First-principles data

When the (100) surface of InAlPAs (Pmn21) (8.2 Å film) is calculated with HSE06@PBE, the valence band maximum below the vacuum level is 5.8 eV.
When Y₃Mn₄Sn₄ (#71) is calculated with PET-OMat-S (machine-learned potential), the Hill shear modulus is 33.63 GPa, the Young's modulus (Voigt–Reuss–Hill average) is 85.58 GPa, the Γ-point frequency of the computational cell's topmost phonon branch is 220.0 cm⁻¹, the ν_VRH is 0.272, the longitudinal wave velocity of the polycrystalline aggregate is 4.038 km/s and the S-wave velocity of the polycrystalline material is 2.258 km/s.
When Sc₃RhNi₂ (#123) is calculated with r2SCAN+rVV10, the atomic volume is 16 A^3/atom.
When Hg_In in ordered In₀.₅Ga₀.₅P (#166) (substituted fraction x = 1/8) is calculated with HSE06 (remark: doubtful: it includes the strain energy of another functional's geometry), the substitution energy is 1.0 eV.
We ran BLYP on v_La (q = 0) in LaPtBi (#186) (54-site supercell, all Δμ = 0 relative to the elemental phases) (remark: doubtful: it includes the strain energy of another functional's geometry) and found that its E_f is 2.0 eV.
When Hᵢ (q = 0) in Y₂Pt₂Pd₄B (#139) (36 atoms per supercell) is calculated with r2SCAN+rVV10, the density of states within about 0.4 eV of the Fermi energy is 0.357 states/eV per atom.
We ran r2SCAN+SOC on S_Se (3-fold site) in Pt₄CuSe₈ (#166) (substituted fraction x = 1/16) (remark: doubtful: it includes the strain energy of another functional's geometry) and found that its substitution energy is 0.0 eV.
When v_Ru (q = 0) in RuIn₂ (#123) (24 atoms per supercell) is calculated with SCAN+rVV10, the density of states within about 0.4 eV of the Fermi energy is 0.446 states/eV per atom.
We ran PBEsol on Ge_In (site 2 of 2) in In₄Ga₂P₃Sb₃ (#1) (substituted fraction x = 1/8) (remark: doubtful) and found that its substitution energy is 0.8 eV.
When the (001) surface of Sn₄S₅ (#87) (thickness t = 5.5 Å) is calculated with HSE06, the density of states within about 0.2 eV of the Fermi energy is 0.309 states/eV per atom.
We ran HSE06 on the (110) surface of Mg₄AgGa₅ (#123) (thickness t = 4.2 Å) (remark: doubtful) and found that its density of states within about 0.2 eV of the Fermi energy is 0.308 states/eV per atom.
We ran HSE06 on Rb₂PdN₂O₄Cl₂ (#64) and found that its atomic volume is 22 A^3/atom. In the lab, it shows a volume of 20.71 Å³/atom (diffraction).
We ran r2SCAN+SOC on the (110) surface of IrRhZnSn (#216) (thickness t = 8.8 Å) and found that its WF is 4.9 eV.
We ran LDA on a (10-10)-oriented slab of CoNiGe (thickness: approx. 11 Å, indexing: ordered cell) and found that its theoretical E_g is 0.0 eV.
We ran PBEsol on Co₂AgAl (#187) and found that its bulk modulus is 140 GPa.
We ran r2SCAN on Al_Co in B2 CoGa (substituted fraction x = 1/16) (remark: doubtful) and found that its substitution energy is 0.3 eV.